DFT results

At the DFT-PBEsol level, zinc-blende tin carbide shows a bulk modulus B of 135 GPa.
At the DFT-PBEsol level, ordered Mg0.5Zn0.5O (space group C2/m, #12) (+1% uniaxial deformation along [010]) shows an ε(0) of 17.3.
At the DFT-r2SCAN level, rutile-type ruthenium(IV) oxide (-2.4% (001) biaxial strain) shows a perpendicular strain ε_⊥ along the (001) normal of 1.716 %.
At the DFT-r2SCAN level, GaAlAsSb (space group C2/m) shows a calculated band-gap energy of 0.00 eV.
At the TPSS level, MgLaYO4 (space group I4mm, #107) (remark: doubtful: it includes the strain energy of another functional's geometry) shows a ΔH_f of -3.23 eV per atom.
At the PBE+U level, KCoSbO4 (space group R-3, #148) shows a unit cell dimension a of 5.301 Å and a unit-cell parameter c of 29.93 Å.
At the DFT-PBEsol level, NiAgCu2 (space group Pmm2, #25) shows a calculated band-gap energy of 0.00 eV.
According to DFT-r2SCAN, TiSi2O6 (space group C222, #21) (-2.4% uniaxial deformation along [010]) has a volume of 15.5 Å^3/atom.
According to RPBE, Ag5SnPbO6 (space group P312, #149) (-0.75% uniaxial deformation along [11-20]) has a density of electronic states g(E) within roughly 0.4 eV on either side of the Fermi level of 0.124 states/eV per atom.
According to PW91+U, pyrochlore Hg2Ta2O7 has a volume of 13.6 Å^3/atom.
At the DFT (LDA) level, Si3P4 (space group I-43d, #220) shows a volume of 17.7 Å^3/atom.
According to DFT-PBEsol, Be3ZnO4 (space group Amm2) has a calculated smallest direct gap of 3.479 eV.
According to DFT-PBE, rhombohedral bismuth ferrite (space group R3c, #161) (+2% (0001) biaxial strain) has a perpendicular strain ε_⊥ along the (0001) normal of -1.261 %.
At the DFT-PBEsol level, HScO2 (space group Pa-3) (on the lattice of HInO2) (remark: doubtful) shows a m_e* of 1.15 mₑ.
Experiment gives unstrained CaFe2As2 (tetragonal ThCr2Si2-type, I4/mmm) a = 3.912, c = 11.667 Å (single crystal, quoted from earlier experiment). According to DFT-PBEsol, collapsed tetragonal CaFe2As2 (space group I4/mmm) (-1.6% biaxial strain in the (110) plane) has a unit cell dimension a of 3.923 Å, a unit-cell parameter c of 10.03 Å, a crystal density of 6.492 g cm⁻³, a mean nearest-neighbour distance of 2.430 Å, a smallest first-neighbour distance of arsenic of 2.274 Å and a longest center-to-vertex distance in the As coordination polyhedron of 2.274 Å.
At the PBE+D3(BJ) level, Sb2SSeTe (space group R3m) (-0.75% biaxial strain in the (0001) plane) shows a volume of 26.6 Å^3/atom.
When ZnSnAs2 (I-42d) is measured, the Young's modulus is 97.7 GPa. According to DFT-PBEsol, zinc tin arsenide (ZnSnAs2) (space group R3m, #160) has a density of electronic states g(E) within roughly 0.2 eV on either side of the Fermi level of 0.073 states/eV per atom, a Voigt–Reuss–Hill shear modulus of 28.01 GPa, a VRH-averaged elastic modulus E of 72.53 GPa, a structural energy difference relative to the I-42d form of 33.24 meV per atom, a VRH Poisson's ratio of 0.295 and a polycrystalline longitudinal elastic wave velocity v_l of 4.168 km/s.
According to DFT-PBE, Cr3SnN (space group R-3m, #166) (-1% (11-20) biaxial strain) has a density of electronic states g(E) within roughly 0.4 eV on either side of the Fermi level of 0.945 states/eV per atom, a largest single-site spin moment (m_max) of 1.450 μ_B, a strain energy per atom of 2.690 meV per atom and an average in-plane stress (tensile positive) of -3.369 GPa.
According to DFT-PBEsol, In2Al5P2Sb5 (space group Cm) has a hole effective mass (harmonic mean over directions) of 0.264 mₑ.
At the PET-OMat-S (machine-learned potential) level, Pd2Au7Sn3 (space group P3m1, #156) (remark: without LO-TO splitting) shows a highest optical phonon frequency at Γ of 141 1/cm.
When W0.5Mo0.5S2 (alloy, P63/mmc) is measured, the band gap is 1.4 eV (photoluminescence at ambient conditions). According to DFT-PBEsol, ordered W0.5Mo0.5S2 (space group P-6m2, #187) has a calculated band-gap energy of 0.86 eV.
At the DFT-PBE level, PbSnSe2 (space group R-3m, #166) shows a volume of 29.3 Å^3/atom.
At the SCAN level, ScGe2SbSe5 (space group P3m1, #156) (remark: doubtful: it includes the strain energy of another functional's geometry) shows a ΔH_f of -0.66 eV per atom.
According to DFT-PBEsol, LaLuAl2O6 (space group Fm-3m, #225) (lattice parameters set to LaBiAl2O6 values) has a mean nearest-neighbour distance of 2.037 Å and an average of the 12 shortest interatomic distances from the Lu site of 2.661 Å.
In the lab, SrTiO3 (perovskite) shows a band gap of 3.2 eV (n-type anode, band-gap light photon energy). At the GW (G₀W₀@LDA) level, SrTiO3 (space group P4mm) shows a calculated band-gap energy of 3.45 eV.
According to HSE06@PBE, Ba2ZrPbO6 (space group P4/mmm) has a calculated band-gap energy of 2.73 eV.
According to DFT-PBEsol, Mn6SSe4Te (space group P3m1, #156) (lattice parameters set to Zn6SSe4Te values) has a density of electronic states g(E) within roughly 0.4 eV on either side of the Fermi level of 0.692 states/eV per atom, a spin polarization around the Fermi energy of -24.97 % and a largest single-site spin moment (m_max) of 4.121 μ_B.
At the DFT-PBE level, InGaAl4N6 (space group P3m1, #156) shows a calculated smallest direct gap of 1.463 eV.
According to rVV10, Pb2BiNbO6 (space group Pmm2, #25) has a ΔH_f of -1.81 eV per atom.
According to DFT-PBEsol, GeBiSbTe4 (space group R3m, #160) ((0001) biaxial strain, ε_∥ = +2%, ε_⊥ = 0) (remark: doubtful) has a density of electronic states g(E) within roughly 0.2 eV on either side of the Fermi level of 0.194 states/eV per atom.
At the PBE+SOC level, a 2D form of ordered W0.5Mo0.5Se2 shows a calculated smallest direct gap of 1.263 eV.
At the PBE0 level, a 2D form of Ga6Te3Se2S (uniaxially strained by +3% along a shortest lattice vector) (remark: doubtful) shows an EA of 4.03 eV.